Computed values

Within PBE0, B₄Mn (P2₁/c) is found to have a spin moment of Mn of 0.85 μB.
Within revTPSS, half-Heusler MnNiSb is found to have a spin moment of Mn of 3.62 μB and a spin moment of Ni of 0.27 μB. Measurements on it find an ordered moment of 3.85 μB (for Mn, XMCD sum rules) and an ordered moment of 0.19 μB (for Ni, 15 K, polarized neutron scattering).
Within BLYP, Sm2Mn3Sb4S12 (C2/m) (remark: 4f moments left out) is found to have a spin moment of Mn of 4.21 μB.
Within vdW-DF3-opt2, FeSi-type MnSi is found to have a spin moment of Mn of 0.94 μB. When it is measured, the ordered moment is 0.4 μB (cubic B20, for Mn, 0 K).
manganosite (MnO) was studied in revPBE, where its spin moment of Mn equals 4.09 μB. In experiments on MnO (Fm-3m), the ordered moment is 4.58 μB (for Mn).
Within HSEsol, AlB2-type B₂Mn is found to have a spin moment of Mn of 3.40 μB. Measurements on B2Mn (P6/mmm) find an ordered moment of 2.6 μB (for Mn, 77 K).
Within revPBE+D3, 2-MnP₄ (P1̄) is found to have a spin moment of Mn of 0.00 μB.
Mn3Ta2O8 (I41/a) was studied in optB88-vdW, where its spin moment of Mn equals 4.08 μB.
Within HSEsol, Mn₄Nb₂O₉ (P3̄c1) is found to have a spin moment of Mn of 4.17 μB. In the lab, it shows an ordered moment of 5 μB (ordered corundum, for Mn).
Within r2SCAN+U, YMnO3 (P63cm) is found to have a spin moment of Mn of 3.27 μB. Experimentally, YMnO3 (P63cm) has an ordered moment of 3.3 μB (for Mn, 10 K, neutron powder diffraction).
scacchite (Cl₂Mn) (R3̄m) was studied in PBE+U, where its spin moment of Mn equals 4.53 μB.
Within r2SCAN+D3, MnO₄Pb₂ (P4̄2₁c) is found to have a spin moment of Mn of 2.45 μB.
Mn₁₅Si₂₆ (I4̄2d) was studied in vdW-DF3-opt2, where its spin moment of Mn equals 0.00 μB.
Within r2SCAN+rVV10, BiMnO3 (C2/c) is found to have a spin moment of Mn of 3.79 μB. Measurements on BiMnO3 (monoclinic perovskite, C2) find an ordered moment of 3.2 μB (for Mn, 20 K, neutron powder diffraction).
MnO₃Si (P2₁/c) was studied in PBE, where its spin moment of Mn equals 4.03 μB.
Within revTPSS, Heusler MnRu₂Si (Fm3̄m) is found to have a spin moment of Mn of 2.92 μB.